Simulation summary

Formula & Symmetry & System & lab value & Functional & Remark & Result \\
\hline
In$_{2}$Sc$_{2}$As$_{3}$F$_{3}$ & C2 & using the Sc$_{2}$In$_{2}$P$_{3}$F$_{3}$ cell parameters & - & DFT (PBEsol) & - & median optical transition energy E$_{med}$ 2.237 eV \\
AgH$_{4}$WNTe$_{4}$ & I-4 & - & - & mBJ & - & median optical transition energy E$_{med}$ 2.479 eV \\
CaCsSbCl$_{6}$ & P312 & - & - & MGGAC & - & median optical transition energy E$_{med}$ 8.867 eV \\
ZnCd$_{3}$S$_{4}$ & R-3m & 8 GPa & - & r2SCAN meta-GGA & - & median optical transition energy E$_{med}$ 5.357 eV \\
TiAl$_{2}$BaO$_{6}$ & R-3 & using the BaAl$_{2}$HfO$_{6}$ cell parameters & - & TASK & - & median optical transition energy E$_{med}$ 10.20 eV \\
TiHfSr$_{2}$O$_{6}$ & P4/mmm & 5 GPa & - & DFT (PBEsol) & - & median optical transition energy E$_{med}$ 7.265 eV \\
Nb$_{3}$Ba$_{4}$LiO$_{12}$ & Im-3m & - & - & DFT (PBEsol) & - & median optical transition energy E$_{med}$ 7.352 eV; Poisson's ratio (Voigt–Reuss–Hill average) 0.239; aggregate compressional wave velocity V$_{P}$ 6.241 km s⁻¹; polycrystalline transverse sound velocity 3.653 km s⁻¹; θ$_{D}$^el 505.1 K \\
BiCl$_{3}$ & Pmmn & - & - & r2SCAN+D3(BJ) & - & median optical transition energy E$_{med}$ 5.872 eV \\
BiAlO$_{3}$ & C2/m & biaxial ε$_{∥}$ = +1%, (001) plane & - & HSE06+BSE & - & median optical transition energy E$_{med}$ 6.395 eV \\
PtHfS$_{3}$Te & P3m1 & +1.5% strain applied along the [0001] axis & - & MN15-L & - & median optical transition energy E$_{med}$ 3.277 eV \\
InPd$_{2}$Zr$_{2}$P & I-42d & - & - & r2SCAN meta-GGA & - & median optical transition energy E$_{med}$ 2.684 eV \\
TiSe$_{2}$ & Pbcn & using the PbSe$_{2}$ cell parameters & - & DFT (PBEsol) & - & median optical transition energy E$_{med}$ 1.665 eV \\
PdTeO$_{3}$ & P2$_{1}$/m & biaxial ε$_{∥}$ = +2%, (001) plane & - & rev-vdW-DF2 & - & median optical transition energy E$_{med}$ 4.369 eV; E$_{strain}$ 1.289 meV per atom; mean biaxial stress (tension positive) 0.810 GPa \\
SiS2 & I4/mcm & - & - & SCAN+rVV10 & - & median optical transition energy E$_{med}$ 7.626 eV \\
CdNa$_{2}$Br$_{4}$ & Cmmm & - & - & HSE06+BSE & - & median optical transition energy E$_{med}$ 7.287 eV \\
Ti$_{3}$Si$_{4}$C$_{7}$ & R3m & 3 GPa & - & r2SCAN meta-GGA & - & median optical transition energy E$_{med}$ 4.315 eV \\
Sr4Al2Ge2AsP & Pm & - & - & DFT-LDA & - & median optical transition energy E$_{med}$ 2.115 eV \\
BaP$_{3}$ & P2$_{1}$/c & - & - & rMS-RPBEl & - & median optical transition energy E$_{med}$ 4.394 eV \\
filled β-cristobalite-type TaCsN$_{2}$ & Fd-3m & - & - & DFT (PBEsol) & - & median optical transition energy E$_{med}$ 4.716 eV; modulus of rigidity (Hill average) 32.34 GPa; VRH Young's modulus 88.29 GPa; C$_{11}$ 136.5 GPa; C$_{12}$ 95.51 GPa \\
GaAgO$_{2}$ & Pna2$_{1}$ & - & - & DFT (PBEsol) & - & median optical transition energy E$_{med}$ 3.954 eV \\
CdBaO$_{2}$ & P4/nmm & using the BaZnO$_{2}$ cell parameters & - & DFT (PBEsol) & - & median optical transition energy E$_{med}$ 7.647 eV \\
MoZnO$_{4}$ & P2/c & - & - & r2SCAN meta-GGA & - & median optical transition energy E$_{med}$ 5.619 eV \\
YNaSSe & R3m & - & - & DFT (PBEsol) & - & median optical transition energy E$_{med}$ 5.557 eV; harmonic average of the effective mass of holes over crystal directions 0.498 m₀; modulus of rigidity (Hill average) 29.07 GPa; VRH Young's modulus 71.78 GPa; C$_{11}$ 101.1 GPa \\
CaHF & P4$_{2}$22 & - & - & HSE06 hybrid DFT & - & median optical transition energy E$_{med}$ 10.63 eV; energy relative to the ordered F-43m structure -8.932 meV per atom \\
BaCaAl2O5 & Cm & - & - & DFT (PBEsol) & - & median optical transition energy E$_{med}$ 9.354 eV \\
Ga$_{3}$In$_{5}$N$_{8}$ & C222 & - & - & TASK & - & median optical transition energy E$_{med}$ 6.672 eV \\
orthorhombic GeS & - & +1.8% shear deformation between [010] and [001] & unstrained GeS (orthorhombic layered, Pnma): hole mass 2.44 m_e (along c, 77 K, ARPES) & DFT-LDA & - & median optical transition energy E$_{med}$ 3.805 eV; harmonic average of the effective mass of holes over crystal directions 1.122 m₀ \\
Ag$_{6}$Si$_{2}$O$_{7}$ & P2/c & - & - & r2SCAN meta-GGA & doubtful: the cell may not be fully relaxed & median optical transition energy E$_{med}$ 5.872 eV \\
AlScGa$_{4}$Y$_{2}$N$_{8}$ & Amm2 & -3% [001] uniaxial strain, lateral dimensions fixed & - & DFT (PBEsol) & - & median optical transition energy E$_{med}$ 5.923 eV; E$_{strain}$ 5.740 meV per atom; axial stress under uniaxial loading (tensile positive) -4.436 GPa \\
GeMg$_{4}$O$_{5}$ & I4/mmm & - & - & mBJ & - & median optical transition energy E$_{med}$ 4.178 eV \\
Sr3In2O6 & I4/mmm & - & - & r2SCAN+rVV10 & - & median optical transition energy E$_{med}$ 8.177 eV \\
SbTeBr & P3m1 & on the lattice of SbSeBr & - & rev-vdW-DF2 & - & median optical transition energy E$_{med}$ 2.799 eV \\